{"formula": "ordered In0.5Al0.5Sb", "sg": "R3m", "xc": "GGA-PBEsol", "calculated lowest direct band-gap energy E_dir [eV]": 0.403}
{"formula": "Sc2Bi2S3", "sg": "R-3m", "case": "on the lattice of Sc2Bi2Se3", "xc": "rev-vdW-DF2", "DOS within ~0.2 eV of EF [states/eV per atom]": 0.842}
{"formula": "perovskite NaSbO3", "sg": "Pnma", "case": "started as Pna21", "xc": "MACE-MPA-0 (machine-learned potential)", "energy difference ΔE with respect to the Pnma phase [meV/atom]": 0.00}
{"formula": "LiY2Zn8In", "sg": "Pmmm", "xc": "r²SCAN", "remark": "doubtful: it includes the strain energy of another functional's geometry", "formation energy from the elements [eV per atom]": -0.30}
{"formula": "ordered In0.5Sc0.5N", "sg": "I-42d", "xc": "PET-OMAD-S (machine-learned potential)", "Voigt–Reuss–Hill shear modulus [GPa]": 42.69, "VRH-averaged elastic modulus E [GPa]": 115.9, "energy difference ΔE with respect to the P3m1 phase [meV/atom]": 23.74, "Voigt-Reuss-Hill Poisson ratio ν_VRH": 0.358, "longitudinal wave velocity of the polycrystalline aggregate [km s⁻¹]": 6.058, "aggregate shear-wave velocity VS [km s⁻¹]": 2.850}
{"formula": "LaNi3Pb2", "sg": "P6/mmm", "case": "at 4.5 GPa", "xc": "GGA-PBE", "lattice parameter a [angstrom]": 5.740, "unit-cell edge length c [angstrom]": 4.073, "density ρ [g cm⁻³]": 10.42, "mean distance to the closest neighbouring atom [angstrom]": 2.740, "distance from lead to the closest atom in its first coordination shell [angstrom]": 2.625, "longest Pb bond length in the first coordination shell [angstrom]": 2.625}
{"formula": "Cs2SnBr6", "sg": "Fm-3m", "case": "on the lattice of Cs2SnI6", "xc": "HSEsol", "calculated lowest direct band-gap energy E_dir [eV]": 2.791}
{"formula": "La2ScNb", "sg": "Pmm2", "xc": "GGA-PBE", "DOS within ~0.2 eV of EF [states/eV per atom]": 1.219, "average vF [10⁵ m/s]": 2.581}
{"formula": "vacancy-ordered double perovskite rubidium hexabromostannate", "case": "-0.5% biaxial strain in the (110) plane", "xc": "HSE06@PBE", "calculated lowest direct band-gap energy E_dir [eV]": 2.295}
{"formula": "bismuth vanadate", "sg": "P-4m2", "xc": "SevenNet-0 (machine-learned potential)", "remark": "doubtful: it relaxed to a cell whose proportions differ from the given one's by over 8%; without LO-TO splitting", "highest optical phonon frequency at Γ [cm⁻¹]": 532, "experiment": "BiVO4 (C2/c): highest zone-centre phonon = 831 cm⁻¹ (295 K, Raman scattering)"}
{"formula": "brucite (MgH2O2)", "case": "+6.75% shear strain between [0001] and [1-100]", "xc": "LDA", "remark": "without LO-TO splitting", "highest optical phonon frequency at Γ [cm⁻¹]": 3657, "experiment": "unstrained MgH2O2 (brucite, P-3m1): highest zone-centre phonon = 3697 cm⁻¹ (powder, FTIR)"}
{"formula": "ordered NbSe1.5Te0.5", "sg": "P-6m2", "case": "P3m1 order with 15% unlike pairs", "xc": "GGA-PBEsol", "remark": "doubtful", "DOS within ~0.4 eV of EF [states/eV per atom]": 0.732}
{"formula": "Ni2PAs", "sg": "P-6m2", "case": "+1% biaxial strain in the (0001) plane", "xc": "r²SCAN", "calculated band gap Eg [eV]": 0.00}
{"formula": "rock-salt tantalum carbide", "sg": "Fm-3m", "xc": "GGA-PBEsol", "bulk modulus B0 [GPa]": 346, "experiment": "bulk modulus = 344 GPa (room-temperature experiment of Brown et al. 1966)"}
{"formula": "ordered Si0.5Ge0.5", "sg": "C2/m", "case": "+1.5% biaxial strain in the (100) plane", "xc": "GFN1-xTB (tight binding)", "strain energy Es [meV/atom]": 4.805, "average in-plane stress (tensile positive) [GPa]": 2.178}
{"formula": "Si5C7", "sg": "Amm2", "case": "at 0.5 GPa", "xc": "LDA", "DOS within ~0.4 eV of EF [states/eV per atom]": 0.234}
{"formula": "ordered GeS0.5Se0.5", "sg": "Pmn21", "case": "+0.8% biaxial strain in the (010) plane", "xc": "PBE0@PBE", "calculated band gap Eg [eV]": 2.22, "experiment": "unstrained GeS0.5Se0.5 (alloy, Pnma): band gap = 1.28 eV (optical absorption)"}
{"formula": "NiAl2", "sg": "P-3m1", "xc": "r²SCAN", "V/N [Å^3/atom]": 13.4}
{"formula": "ordered Zr0.5Ti0.5O2", "sg": "C2/m", "case": "-0.75% biaxial strain in the (010) plane", "xc": "PET-OMat-S (machine-learned potential)", "V/N [Å^3/atom]": 13.5}
{"formula": "Pd2Pt3Ni3", "sg": "Pmmm", "xc": "MACE-MPA-0 (machine-learned potential)", "V/N [Å^3/atom]": 13.9}
{"formula": "ReMoS4", "case": "ultrathin sheet", "xc": "GGA-PBE", "CBM effective mass [m_e]": 1.25}
{"formula": "NbWS4", "case": "sheet, -1% uniaxial strain in its plane, at right angles to a shortest lattice vector", "xc": "LDA", "DOS within ~0.2 eV of EF [states/eV per atom]": 0.470}
{"formula": "Hf2Mo2C3N", "sg": "R3m", "xc": "GGA-PBE", "DOS within ~0.2 eV of EF [states/eV per atom]": 0.335}
{"formula": "ordered In0.5Al0.5N", "sg": "P3m1", "xc": "GW (G0W0 from PBEsol)", "calculated band gap Eg [eV]": 1.93, "experiment": "In0.5Al0.5N (alloy, wurtzite, P63mc): optical gap = 2.56 eV (film, sputtered on sapphire, degenerate n-type 10^20-10^21 cm-3, Burstein-Moss shifted)"}
{"formula": "InGa4P3Sb2", "sg": "Cm", "xc": "SevenNet-0 (machine-learned potential)", "V/N [Å^3/atom]": 25.0}
{"formula": "ZrSi2N4", "sg": "Pm", "case": "-1% uniaxial strain along [100]", "xc": "PBE0", "calculated lowest direct band-gap energy E_dir [eV]": 4.188}
{"formula": "AgCu7O4", "sg": "C2/m", "xc": "PBE+D3(BJ)", "remark": "doubtful: it includes the strain energy of another functional's geometry", "formation energy from the elements [eV per atom]": -0.29}
{"formula": "corundum V2O3", "sg": "R-3c", "case": "+2.4% uniaxial strain along [0001]", "xc": "LDA", "remark": "doubtful", "DOS within ~0.2 eV of EF [states/eV per atom]": 0.399, "spin polarisation of the electronic states near the Fermi level [%]": -12.36}
{"formula": "VMnFe4", "sg": "P-6m2", "case": "+3% biaxial strain in the (0001) plane", "xc": "r²SCAN", "remark": "doubtful", "maximum site-projected spin moment [Bohr magnetons]": 3.574}
{"formula": "Au2Ga2Se3Te", "sg": "P3m1", "xc": "LDA", "DOS within ~0.2 eV of EF [states/eV per atom]": 0.659}
{"formula": "PbMgSeTe", "sg": "P3m1", "xc": "GGA-PBEsol", "V/N [Å^3/atom]": 34.2}
{"formula": "Eu2HgAl", "sg": "Fm-3m", "xc": "GGA-PBEsol", "magnetic moment per atom [μ_B/atom]": 3.49}